Calculated properties

Calculations on MoGa (Pm-3m) with vdW-DF-C09 (remark: doubtful: it includes the strain energy of another functional's geometry) yield an E_form of 0.18 eV per atom. Calculations on Hf3Pd (Pm-3n) with AM05 (remark: doubtful: it includes the strain energy of another functional's geometry) yield an E_form of -0.27 eV per atom. With PET-OMat-S (machine-learned potential), we obtain for Hf₂N₅NbZr₂ (#166) a bulk modulus K of 248 GPa. Calculations on Cd₂Pb₃VZn (#12) with vdW-DF2 (remark: not the ground state) yield a magnetic moment of 0.30 Bohr magnetons per atom. With SOGGA, we obtain for Ge3Sn2SeTe4 (Imm2) a cell volume per atom of 26.7 Å³ per atom. Calculations on Mo4Cr3WMn4Ga4 (P-43m) with AM05 yield a magnetic moment of 0.48 Bohr magnetons per atom. With rev-vdW-DF2, we obtain for Mg₂O₇Ta₂ (#12) an electron effective mass m* of 1.76 mₑ. Calculations on Rh₂Si₂U (#129) with PBEsol yield a polycrystalline transverse sound velocity of 2.429 km s⁻¹ and a Debye temperature (elastic) of 323.4 K. With r2SCAN+D3(BJ), we obtain for Hf₂STe₃ (#12) (+3% isotropic strain within the (100) plane) a cell volume per atom of 31.4 Å³ per atom. With TM, we obtain for Cu₂LaNaP₂ (#164) (remark: doubtful: it includes the strain energy of another functional's geometry) an E_form of -0.69 eV per atom. Calculations on Co₅NiRh₄ (#187) with PBEsol yield a magnetic moment of 1.00 Bohr magnetons per atom. Calculations on HfNi₅ (#65) with HSE06 yield a N(E) within ~0.2 eV of E_F of 0.391 states/eV per atom. Calculations on In₂Ni₆SbSn (#187) with PET-OMat-S (machine-learned potential) yield an E_form of -0.12 eV per atom. Calculations on C₃₀H₃₂N₂O₂ (#2) (under 2 GPa) with rVV10 (remark: without LO-TO splitting) yield an ω_max(Γ) of 3128 cm^-1. Calculations on Cd3Zn2Se2Te3 (Imm2) with PBEsol yield an E_form of -0.45 eV per atom. With RPA@r2SCAN, we obtain for TaNbCo2Si4 (P-4m2) an E_form of -0.20 eV per atom. Calculations on L10 FeNi (P4/mmm) (at 4 GPa) with PBEsol yield a length of lattice vector a of 2.449 Å, a unit-cell edge length c of 3.518 Å, a mass density of 9.018 g/cm3, an average distance from each atom to its closest neighbor of 2.449 Å, a minimum first-shell distance around Fe of 2.449 Å and a longest Fe–neighbour distance in the first coordination sphere of 2.468 Å. Experimentally, FeNi (P4/mmm) at ambient pressure has a = 2.533, c = 3.582 Å (diffraction). Experimentally, FeNi (tetrataenite, P4/mmm) at ambient pressure has a density of 8.28 g/cm³. Calculations on hcp Co (#194) with PBEsol yield a polycrystalline transverse sound velocity of 3.557 km s⁻¹ and a Debye temperature (elastic) of 542.8 K. In the lab, it shows a transverse speed of sound of 3.04 km/s (polycrystal) and a Debye temperature of 385 K (hex). With LDA, we obtain for Sc4CoCu3 (P4/mmm) (-3.6% biaxial strain in the (001) plane) (remark: doubtful) a highest spin magnetic moment among all atomic sites of 0.209 Bohr magnetons and a total energy per atom referenced to zero strain of 16.37 meV/atom. With HSE06, we obtain for La12PdAuIn4 (P-62m) an E_form of -0.49 eV per atom. With r²SCAN, we obtain for AlIn₃Sb₄ (#12) (ordered, space group C2/m, 46% unlike pairs) a N(E) within ~0.4 eV of E_F of 0.521 states/eV per atom. Calculations on CoNiPtRh (#47) with SevenNet-0 (machine-learned potential) yield a cell volume per atom of 13.0 Å³ per atom. With PBEsol, we obtain for Mn5Ga2Si (I4/mmm) (remark: doubtful: the cells may be in different spin or electronic states, so their differences needn't come from the stated change) an E_form of -0.20 eV per atom. With r²SCAN, we obtain for F₄Ir (#43) (+1% isotropic strain within the (100) plane) a highest spin magnetic moment among all atomic sites of 0.698 Bohr magnetons, a total energy per atom referenced to zero strain of 0.045 meV/atom and an average in-plane stress (tensile positive) of 0.499 GPa.